Calculated properties

four-coordinate vacancy with Zr and Al neighbors in Y2O3 (Δμ(O) = −2 eV) by hybrid DFT (HSE06) -> trap depth of the first electron 2.47 eV, ionic relaxation energy for the first excess electron 0.991 eV, correlation energy (U) 0.856 eV
C14 CeOs2(0001) surface (space group P63/mmc) by DFT (PBE) -> surface energy per unit area 1.94 J m⁻²
hBN with C on B(0,0) B(1,0) B(2,0) N(-1,-1) N(0,0) N(1,-1) at (−1, −1)% strain by ΔSCF with r²SCAN -> triplet energy relative to the ground state 1.28 eV
PaAl4 (space group Cmmm) by DFT (r2SCAN) -> volume 18.6 A^3/atom
Si: silicon with 2 C and 1 F added, structure a762d8 by our DFT code (PBEsol) -> energy relative to the starting structure -3.41 eV
Rh3AsTe3(101) surface (space group Cm) by RPBE -> *OH adsorption energy ΔE from RPBE 0.15 eV
CuSe (space group F-43m) by DFT (r2SCAN) -> volume 20.1 A^3/atom; vs lab value: CuSe (P63/mmc): volume = 19.31 Å³/atom (diffraction)
Li7AlTa2O10 (space group P-1) by DFT (r2SCAN) -> enthalpy of formation -2.75 eV/atom
Ru(substrate)/Co3/Cu1/Ag1 strained by +0.5% by DFT (PBEsol) -> E_strain (magnet + cap) 2.24 J m⁻²
NpPd3 (space group Pm-3m) by DFT (r2SCAN) -> largest local moment 3.34 μ_B, saturation magnetisation μ_0M_s 0.00 T, abs(P(E_F)) 0.0 %, energy of the lowest non-ferromagnetic order relative to the ferromagnetic state -28 meV per magnetic atom; vs lab value: ordered moment = 2 μB (cubic, for Np, sublattice magnetization, constant up to 45 K)
ScOF (scandium oxyfluoride) (space group Fddd) by DFT (r2SCAN) -> calculated smallest direct band-gap energy E_g,dir 5.32 eV
Ca2AcMg4Ge4(011) surface (space group Immm) by DFT (r2SCAN) -> surface energy per unit area 0.69 J m⁻²
Rh3Ag/Rh(111) at +1.5% strain by VASP (RPBE) -> normalized first moment of the d-projected DOS -1.56 eV, lowest second-layer exchange energy 0.78 eV, signed deviation of OH from the scaling relation 0.03 eV, oxygen reduction reaction (ORR) overpotential 1.26 V
Ra2ZnAs2 (space group Ibam) by r²SCAN+rVV10 -> ρ 6.85 g/cm³, energy relative to competing phases -56 meV/atom, cohesive energy (E_coh) 3.28 eV/atom
Sm3Y2Pd2Sb (space group Fmm2) by DFT (r2SCAN) -> ρ 7.55 g/cm³, energy relative to competing phases 26 meV/atom, density of states at the Fermi energy 0.91 per eV per atom
La2MgGa2 (space group P4/mbm) by DFT (PBEsol) -> magnetic moment per atom 0.00 μB/atom
NaAgH2 (space group I-42d) by DFT (r2SCAN) -> enthalpy of formation -0.08 eV/atom
KLuSnO4 (space group Pmc21) by r²SCAN+rVV10 -> magnetic moment per atom 0.00 μB/atom
BiCuTe2(11-20) surface (space group P3m1) by r²SCAN+rVV10 -> surface energy per unit area 0.44 J m⁻²
LiSb3O8 (space group Cmmm) by r²SCAN+rVV10 -> magnetic moment per atom 0.00 μB/atom
HfO2: the (−111) surface of monoclinic HfO2 with 2 F, 2 N, 1 O and 1 H added, structure cf2b8e by our DFT code (PBEsol) -> energy relative to the starting structure -0.75 eV
cation-first Al3GaP2As2/Ga4PAs3 interface with Ga4PAs3 under +0% strain by our DFT code (PBE) (remark: positive if it keeps its carrier in the second material) -> ΔE_v 0.450 eV, conduction-band discontinuity ΔE_C 0.0260 eV
La2Co (space group Pnnm) by DFT (PBE) -> volume 30.4 A^3/atom
CsGdTe4 (space group P4/nbm) by r²SCAN+rVV10 -> volume 37.2 A^3/atom